DFT results

B1 La1 N1 V1 in P4/nmm by PET-OMat-S (machine-learned potential) => incompressibility 134 GPa
hcp zirconium by DFT-PBEsol (remark: without LO-TO splitting) => highest optical phonon frequency at Γ 162 cm-1
Al1 In1 N4 Sc2 in Cmmm by DFT-PBEsol => average volume per atom 10.8 Å^3/atom
L12 ZrIr3 by DFT-PBEsol => density of states N(E) averaged over approximately E_F ± 0.2 eV 0.691 states/eV per atom, average v_F 5.212 10⁵ m/s, Voigt–Reuss–Hill shear modulus 166.5 GPa, modulus of elasticity (Hill average) 421.1 GPa, stiffness matrix element C11 444.8 GPa, stiffness matrix element C12 224.9 GPa
In1 N2 Sc1 in R3m by GW (G₀W₀@PBE) => computed band gap 1.97 eV
half-Heusler TiNiGe in F-43m, 12 GPa by DFT-PBEsol => a 5.472 Å, volumetric mass density 7.263 g/cc, ⟨d_NN⟩ 2.370 Å, shortest Ge nearest-neighbour distance 2.370 Å, longest Ge–X distance (X = first-shell neighbor) 2.370 Å, dilatation ΔV/V -6.275 %; vs measured: TiNiGe (NiTiSi type, Pnma) at ambient pressure: density 7.11 g/cm³ (293 K, X-ray density, X-ray diffraction)
fluorite-type cobalt disilicide in Fm-3m, 15 GPa by DFT-r2SCAN => density of states N(E) averaged over approximately E_F ± 0.2 eV 0.299 states/eV per atom, average v_F 8.222 10⁵ m/s, direction-averaged Drude plasma frequency 6.838 eV, ρ_0λ averaged over transport directions 8.956 10⁻¹⁶ Ω m²; vs measured: CoSi2 (Fm-3m) at ambient pressure: plasma energy 5.8 eV (optical)
NaYSe2 in R-3m by PET-OMAD-S (machine-learned potential) => average volume per atom 25.0 Å^3/atom
AgAuSn in I4/mmm by PET-OMAD-S (machine-learned potential) => Voigt–Reuss–Hill shear modulus 21.06 GPa, modulus of elasticity (Hill average) 58.70 GPa, stiffness matrix element C11 107.6 GPa, stiffness matrix element C12 90.86 GPa, stiffness matrix element C13 76.47 GPa, stiffness matrix element C33 126.2 GPa
TiSiO4 in I-4m2 by DFT-PBEsol => Voigt–Reuss–Hill shear modulus 25.93 GPa, modulus of elasticity (Hill average) 72.44 GPa, Poisson's ratio (Voigt–Reuss–Hill average) 0.397, longitudinal sound speed in the polycrystalline material 8.972 km s⁻¹, polycrystalline transverse sound velocity 3.711 km s⁻¹
Cd1 Se2 Sn1 in R-3m by revPBE => heat of formation -0.48 eV atom⁻¹
Mo1 Sb1 in P-6m2 by DFT-r2SCAN => electron-phonon resistivity at 300 K 23.1 micro-ohm cm
TiNb2N3 in P-6m2 by DFT-PBEsol => stiffness matrix element C33 800.0 GPa, stiffness matrix element C44 168.7 GPa, direction-averaged Drude plasma frequency 2.758 eV, unscreened plasma energy in the basal plane 3.229 eV, c-axis Drude plasma frequency 1.403 eV, ρ_0λ averaged over transport directions 20.28 10⁻¹⁶ Ω m²
hexagonal InGaO3 in P63/mmc, 9 GPa by DFT (LDA) => average volume per atom 11.0 Å^3/atom; vs measured: InGaO3 (P63/mmc) at ambient pressure: volume 11.42 Å³/atom (diffraction)
C1 Hf2 N2 Zr1 in P3m1 by vdW-DF-cx => computed band gap 0.00 eV
C2 Ta1 Ti1 in R-3m by PET-OMAD-S (machine-learned potential) => stiffness matrix element C44 193.4 GPa, Poisson's ratio (Voigt–Reuss–Hill average) 0.241, longitudinal sound speed in the polycrystalline material 6.896 km s⁻¹, polycrystalline transverse sound velocity 4.028 km s⁻¹, Θ_D (elastic) 608.9 K
niobium monoxide in Pm-3m, 1.5 GPa by PET-OMAD-S (machine-learned potential) => incompressibility 243 GPa
brucite MgH2O2, uniaxial strain ε = +1% along [11-20] by PBE+D3(BJ) (remark: doubtful) => shortest O nearest-neighbour distance 0.965 Å, longest O–X distance (X = first-shell neighbor) 0.965 Å
Ba1 Cl1 I1 in P4/nmm by DFT-PBEsol => incompressibility 29 GPa
rubidium dichloroiodide in R-3m by PET-OMat-S (machine-learned potential) => stiffness matrix element C44 4.00 GPa, Poisson's ratio (Voigt–Reuss–Hill average) 0.420, longitudinal sound speed in the polycrystalline material 1.875 km s⁻¹, polycrystalline transverse sound velocity 0.696 km s⁻¹, Θ_D (elastic) 70.93 K
Co1 Ni1 Ta2 in Pmmm by DFT-PBEsol => volumetric mass density 14.48 g/cc, ⟨d_NN⟩ 2.658 Å, a 2.760 Å, b-axis lattice constant 3.633 Å, unit-cell parameter c 5.482 Å, average Ta-site bond length (12 nearest neighbors) 2.691 Å
Al2 N4 Sc1 Y1 in R3m by PET-MAD-S 1.6 (machine-learned potential) => stiffness matrix element C44 144.5 GPa, Poisson's ratio (Voigt–Reuss–Hill average) 0.220, longitudinal sound speed in the polycrystalline material 8.981 km s⁻¹, polycrystalline transverse sound velocity 5.383 km s⁻¹, Θ_D (elastic) 808.0 K
La1 N2 in Fm-3m by rSCAN => average volume per atom 16.5 Å^3/atom
B2 C1 Li2 Y1 in I4/mmm by DFT-PBEsol => volumetric mass density 3.014 g/cc, ⟨d_NN⟩ 1.927 Å, a 3.525 Å, unit-cell parameter c 12.10 Å, average Li-site bond length (4 nearest neighbors) 2.366 Å